Simulation summary

Formula, Space group, System, measured, Method, Remark, Result
Li2ZnTi3O8, P213, -, -, r²SCAN, without LO-TO splitting, highest optical phonon frequency at Γ 731 cm-1
BaSrLaBiO6, No. 8, -, -, HSE, -, optical absorption threshold at 10 per micron 4.401 eV; reflectivity at 589 nm 11.12 %; refractive index at 589 nm 2.001; optical extinction coefficient at a wavelength of 589 nm 0.000; refractive index at 193 nm 2.204; optical extinction coefficient at a wavelength of 193 nm 0.077
KTlC2O6, R-3, -, -, r²SCAN, -, median photon energy of the optical transitions 8.266 eV
InGaS3, No. 194, -, -, MACE-MPA-0 (machine-learned potential), -, cell volume per atom 21.5 Å3/atom
Ti2AlC MAX phase, -, -1% uniaxial strain along [0001], -, LDA, -, "near-Fermi-level density of states (DOS, window half-width ≈ 0.2 eV) 0.338 states/eV per atom"
CaTiGe2O7, No. 5, -, -, r²SCAN, -, calculated bandgap 3.60 eV
GeS, No. 51, -, GeS (amorphous): density = 3.31 g/cm³ (freshly precipitated powder), r²SCAN+D3(BJ), -, lattice parameter along the a axis 4.137 Å; lattice constant b 3.409 Å; unit cell dimension c 7.429 Å; density ρ 3.319 g/cc; mean NN distance 2.234 Å
BiI, No. 221, -, BiI (C2/m): volume = 39.78 Å³/atom (diffraction), LDA, -, cell volume per atom 30.5 Å3/atom
γ-brass Cu9In4, -, at 7.5 GPa, -, PET-OMAD-S (machine-learned potential), without LO-TO splitting, highest optical phonon frequency at Γ 258 cm-1
UAsSe, No. 129, -, "saturation moment per atom = 0.43 μB (4.2 K, spontaneous moment from easy-axis magnetisation)", N12, -, net magnetization 0.81 μB per atom
Cu4NiCd, No. 123, -, -, GGA-PBEsol, -, "near-Fermi-level density of states (DOS, window half-width ≈ 0.2 eV) 0.365 states/eV per atom"
C9H8ClNO3, No. 2, at 3 GPa, -, GW (G0W0 from r²SCAN), -, calculated bandgap 5.10 eV
dhcp Al, -, +0.75% biaxial strain in the (0001) plane, unstrained Al (Fm-3m): volume = 16.41 Å³/atom (diffraction), LDA, -, cell volume per atom 16.1 Å3/atom
K2MgCl2I2, No. 139, at 1.5 GPa, -, LMBJ, -, calculated bandgap 5.19 eV
SrPd4O8, R-3m, on the lattice of SrNi4O8, -, PBEsol+DMFT, "doubtful: a control may not isolate what it is meant to, or may not be quite as described", maximum PM-phase persistent d-shell moment 0.439 Bohr magnetons
TiPtSe2Te2, Cm, -, -, rev-vdW-DF2, -, ΔE_f -0.66 eV per atom
Ba2GeF8, C2/m, -, -, r²SCAN, -, average of the 8 shortest interatomic distances from the Ba site 2.684 Å
PtV2S6, No. 12, "+2% uniaxial strain along [010], other dimensions held", -, rVV10, -, "near-Fermi-level density of states (DOS, window half-width ≈ 0.2 eV) 0.206 states/eV per atom; energy relative to the unstrained structure 3.541 meV per atom; σ (uniaxial, tension positive) 3.015 GPa"
ScSiIO6, No. 149, -, -, WC, -, cell volume per atom 10.8 Å3/atom
Hf3Zr2SSe9, No. 156, -, -, HSE06+D3(BJ), -, calculated E_g^dir 1.854 eV
FeCo4Ni8, No. 12, at 4 GPa, -, r²SCAN, -, net magnetization 1.21 μB per atom
SrSi2-type BaSi2, -, +0.75% biaxial strain in the (001) plane, "BaSi2 (Pnma): smallest direct gap = 1.39 eV (film, 500 nm, 295 K, direct absorption edge from photocurrent spectrum)", r²SCAN, -, calculated E_g^dir 0.178 eV
MnZn3Te2Se2, Cmm2, -, -, PBEsol+SOC, not the ground state, net magnetization 0.62 μB per atom
SrPb2Te3, No. 164, -, -, HSE, -, calculated bandgap 1.71 eV
CaZrN2, No. 141, -, -, HSE, -, average electron effective mass 0.20 m_e
MgTaRuCu, No. 216, -, -, vdW-DF3-opt2, -, ΔE_f -0.06 eV per atom
GaSnBi, No. 107, -, -, optB88-vdW, -, "near-Fermi-level density of states (DOS, window half-width ≈ 0.2 eV) 0.517 states/eV per atom; avg. Fermi velocity v_F 10.71 10⁵ m/s"
Fr8HfZrTe8, No. 38, -, -, r²SCAN, -, cell volume per atom 54.1 Å3/atom
Y3Co7Pt2, No. 166, -, -, SevenNet-0 (machine-learned potential), -, cell volume per atom 15.1 Å3/atom
ZrTiWTe6, P-31m, -, -, HSE, -, calculated bandgap 0.00 eV
Ru2CoAgAl6, No. 38, at 20 GPa, -, GGA-PBEsol, -, "near-Fermi-level density of states (DOS, window half-width ≈ 0.2 eV) 0.342 states/eV per atom"
Sc2Ni9Ga, No. 123, -, -, r²SCAN, doubtful, cell volume per atom 11.9 Å3/atom